Computed values

Compound & Space group & Case & Functional & Remark & ΔE$_f$ [eV atom⁻¹] & experiment \\
\hline
AlB2-type TaB$_2$ & P6/mmm & - & r2SCAN meta-GGA & - & -0.66 & formation enthalpy -194.7 kJ/mol, or -0.6726 eV/atom (298 K, calorimetry) \\
ordered Ge$_{0.4}$Si$_{0.6}$ & C2/c & - & HSE06 hybrid DFT & - & 0.01 & - \\
TiSe$_2$ & R-3m & - & MACE-MPA-0 (machine-learned potential) & doubtful: it includes the strain energy of another functional's geometry & -1.10 & - \\
Ru$_4$Pt$_2$CoNiAl$_8$ & I4/mmm & - & OFR2 & doubtful: it includes the strain energy of another functional's geometry & -0.78 & - \\
Fe$_3$Pt & I4/mmm & - & r2SCAN meta-GGA & - & -0.15 & - \\
Ta$_8$HfVB$_{12}$ & C2/m & - & OFR2 & doubtful: it includes the strain energy of another functional's geometry & -0.82 & - \\
TiSi$_3$C$_4$ & Cm & - & OFR2 & doubtful: it includes the strain energy of another functional's geometry & -0.20 & - \\
Hf$_5$ZrS$_3$ & R3 & - & HSE06 hybrid DFT & - & -1.15 & - \\
MgV$_2$Cl$_6$ & C2/m & free-standing 2D crystal, 1 monolayer & r2SCAN meta-GGA & not the ground state; doubtful: it includes the strain energy of another functional's geometry & -1.85 & - \\
CuGe & P6$_3$/mmc & - & PET-OMAD-S (machine-learned potential) & - & 0.03 & - \\
LaNiAu$_2$ & Cmcm & - & rev-vdW-DF2 & doubtful: it includes the strain energy of another functional's geometry & -0.64 & - \\
ordered Sn$_{0.6}$Ge$_{0.4}$ & Cm & - & HSE06 hybrid DFT & - & 0.22 & - \\